First-principles data

## V5S4 in I4/m
PET-OMat-S (machine-learned potential) results
remark: without LO-TO splitting
top optical phonon: 399 cm⁻¹

## sulfur dioxide in P2₁2₁2₁, +3% shear, axes [001] and [010]
PET-MAD-S 1.6+D3(BJ) (machine-learned potential) results
remark: without LO-TO splitting
top optical phonon: 1322 cm⁻¹
experimental value: unstrained SO2 (Aea2): highest zone-centre phonon = 1322 cm⁻¹ (infrared absorption)